At the DFT (PBEsol) level, MgTaNi2 (P4/mmm) shows an elastic modulus C<sub>13</sub> of 72.04 GPa, an elastic modulus C<sub>33</sub> of 170.1 GPa, an elastic modulus C<sub>44</sub> of 51.74 GPa, a Voigt-Reuss-Hill Poisson ratio ν<sub>VRH</sub> of 0.298, a polycrystalline P-wave velocity of 4.512 km/s and a polycrystalline transverse sound velocity of 2.421 km/s.
According to rev-vdW-DF2, triclinic Lu<sub>3</sub>AuO<sub>6</sub> (P-1, #2) has a calculated E<sub>g</sub> of 1.92 eV.
According to DFT (r2SCAN), rhombohedral In<sub>2</sub>Al<sub>3</sub>N<sub>5</sub> (R-3m, #166) has an atomic volume of 10.0 Å3/atom.
According to rev-vdW-DF2, CuGaW2O6 (R3) (-0.8% biaxial strain in the (0001) plane) has an electronic DOS in a window of about ±0.2 eV centered on the Fermi energy of 0.509 states/eV per atom.
According to PET-MAD-S 1.6 (machine-learned potential), cubic La<sub>6</sub>SnSiC<sub>2</sub> (Fm-3m, #225) has a Voigt-Reuss-Hill Poisson ratio ν<sub>VRH</sub> of 0.240, a polycrystalline P-wave velocity of 4.519 km/s, a polycrystalline transverse sound velocity of 2.643 km/s and a Debye temperature Θ<sub>D</sub> from the average sound velocity of 290.2 K.
According to HSE03, HfTa3In8 (I4/mmm) has a calculated E<sub>g</sub> of 0.00 eV.
According to AM05, zinc-blende GaAs (F-43m) has an atomic volume of 22.8 Å3/atom. In experiments on GaAs (F-43m), the volume is 22.59 Å³/atom (diffraction).
At the vdW-DF2 level, trigonal BaSrZn<sub>2</sub>SiAl (P3m1, #156) shows an enthalpy of formation of -0.40 eV/atom.
At the rMS-RPBEl level, orthorhombic K<sub>2</sub>Pd<sub>3</sub>Se<sub>4</sub> (Fmmm, #69) shows an electron effective mass m* of 0.74 m0.
According to PET-MAD-S 1.6+D3(BJ) (machine-learned potential), monoclinic InSiS<sub>3</sub> (C2/m, #12) has an enthalpy of formation of -0.76 eV/atom.
At the PET-OMat-S (machine-learned potential) level, trigonal AgNiIn<sub>3</sub> (P3m1, #156) shows an elastic modulus C<sub>44</sub> of 28.03 GPa, a Voigt-Reuss-Hill Poisson ratio ν<sub>VRH</sub> of 0.332, a polycrystalline P-wave velocity of 3.531 km/s, a polycrystalline transverse sound velocity of 1.772 km/s and a Debye temperature Θ<sub>D</sub> from the average sound velocity of 215.8 K.
According to hybrid DFT (HSE06), AgGeBi (P3m1) (remark: doubtful) has a calculated E<sub>g</sub> of 0.00 eV.